DFT results

We ran LAK on orthorhombic manganese oxide MnO₂ [Pnnm] and found that its maximum local spin moment is 2.753 μB. In the lab, MnO2 (P42/mnm) shows an ordered moment of 2.34 μB (for Mn).
We ran HSEsol on trigonal MoVSeTe₃ [P3m1] and found that its maximum local spin moment is 1.369 μB.
When tetragonal lead manganese zinc oxide Pb₂MnZnO₄ [P4/mmm] is calculated with PBE (remark: not the ground state), the maximum local spin moment is 3.466 μB.
When monoclinic MnPSe₃ [C2] is calculated with SCAN, the maximum local spin moment is 2.959 μB. In experiments on MnPSe3 (R-3), the ordered moment is 4.74 μB (for Mn, 4.2 K, neutron powder diffraction).
When Gd2FeRh5B2 [P4/mbm] is calculated with PBE+U, the maximum local spin moment is 6.920 μB.
We ran r2SCAN on monoclinic rubidium potassium manganese oxide Rb₂K₂Mn₂O₅ [P2₁/c] and found that its maximum local spin moment is 3.730 μB.
When hexagonal Cr₂Se₃O₉ [P6₃/m] is calculated with r2SCAN, the maximum local spin moment is 2.850 μB.
We ran PBEsol on rhombohedral manganese zinc selenide MnZnSe₂ [R3m] (remark: not the ground state) and found that its maximum local spin moment is 4.306 μB.
We ran LAK on HfVO4 [P-4m2] and found that its maximum local spin moment is 1.101 μB.
When cubic vanadium iron boride V₂Fe₂₁B₆ [Fm-3m] is calculated with PBE, the maximum local spin moment is 2.520 μB.
We ran PBEsol on orthorhombic lithium chromium titanium oxide LiCrTiO₄ [Imma] ((010) in-plane biaxial strain of +0.8%) and found that its maximum local spin moment is 2.587 μB, its E_strained − E_unstrained is 0.790 meV/atom and its mean in-plane normal stress in the tension-positive convention is 1.983 GPa.
When orthorhombic barium gadolinium sulfide BaGd₂S₄ [Pnma] is calculated with PBE+U, the maximum local spin moment is 6.860 μB.
When VCr2AlO6 [R3] (+2% biaxial strain in the (0001) plane, other dimensions held) is calculated with r2SCAN+rVV10 (remark: not the ground state), the maximum local spin moment is 2.519 μB.
We ran AM05+U on spinel MnIn₂O₄ ((001) in-plane biaxial strain of -0.75%) and found that its maximum local spin moment is 4.587 μB.
We ran r2SCAN on cubic lithium calcium titanium hydride LiCaTiH₆ [F-43m] (lattice fixed to that of LiSrTiH₆) and found that its maximum local spin moment is 0.737 μB.
When orthorhombic strontium manganese nickel oxide Sr₂MnNiO₅ [Ima2] is calculated with PBE+U, the maximum local spin moment is 3.650 μB.